compound; symmetry; system; functional; remark; result; experiment
MoVSi; F-43m; -; MACE-MPA-0 (machine-learned potential); -; lowest optical phonon frequency at Γ (imaginary shown as negative) 196.8 1/cm; -
GeSi3Zr2; C2; -; DFT (PBEsol); -; N(E) within ~0.2 eV of EF 0.330 states/eV per atom; -
MoO4W; Cm; under 1 GPa; DFT (PBEsol); -; calculated Eg^dir 1.336 eV; -
Al2PAs; R-3m; +2% biaxial strain in the (0001) plane; r2SCAN meta-GGA; -; calculated electronic band gap 0.0 eV; -
1T-vanadous chloride; P-3m1; -; PET-OMat-S+D3(BJ) (machine-learned potential); not the ground state; "c44 4.86 GPa; Voigt-Reuss-Hill Poisson ratio ν_VRH 0.226"; -
Mo3S8Ti; P-6m2; -; PBE+D3(BJ); -; "calculated density 4.691 g cm⁻³; mean nearest-neighbour distance 2.403 Å; a-axis length 3.182 Å; lattice parameter c 23.91 Å; ⟨d⟩ from the Ti site to its 6 NNs 2.396 Å"; -
BrClN2Ti2; Pmm2; (001) in-plane biaxial strain of +1.5%; PBE+D2; -; calculated Eg^dir 0.564 eV; -
Al3BiO6; R3; -; PBE0@PBE; -; calculated Eg^dir 4.767 eV; -
BO4V; Cmmm; -; PBE+U; -; CBM effective mass 0.48 m_e; -
monoclinic zirconium(IV) oxide; -; uniaxial strain ∥ [100]: +1.2%; DFT (PBEsol); -; "distance from zirconium to the furthest atom in its first coordination sphere 2.257 Å; mean transverse strain ε_trans -0.299 %"; -
Ge2MoSi2W; Cm; -; SevenNet-l3i5 (machine-learned potential); -; bulk modulus 203 GPa; -
MoS4W; P-6m2; uniaxial strain ∥ [0001]: +0.5%; r2SCAN+D3(BJ); -; lowest optical phonon frequency at Γ (imaginary shown as negative) 28.15 1/cm; -
1T-titanium(IV) selenide; -; -; PBE+D3(BJ); -; "N(E) within ~0.2 eV of EF 0.315 states/eV per atom; ⟨vF⟩ 4.186 10⁵ m/s; G_Hill 30.85 GPa; isotropic Young's modulus in the Voigt–Reuss–Hill (VRH) scheme 75.01 GPa; c11 117.0 GPa; c12 25.55 GPa"; C11 = 120 GPa, C12 = 42 GPa
WZ aluminium arsenide; -; (0001) in-plane biaxial strain of +1%; GW (G₀W₀@PBE); -; calculated Eg^dir 2.280 eV; unstrained AlAs (F-43m): smallest direct gap = 3.1 eV (0 K, at zone centre)
ZrSe2; Fm-3m; -; DFT-LDA; -; formation energy -1.1 eV per atom; -
PdS3SeW; P3m1; under 4.5 GPa; rev-vdW-DF2; -; "a-axis length 3.328 Å; lattice parameter c 10.99 Å; calculated density 7.330 g cm⁻³; mean nearest-neighbour distance 2.417 Å; d_min(W–first shell) 2.433 Å; distance from tungsten to the furthest atom in its first coordination sphere 2.436 Å"; -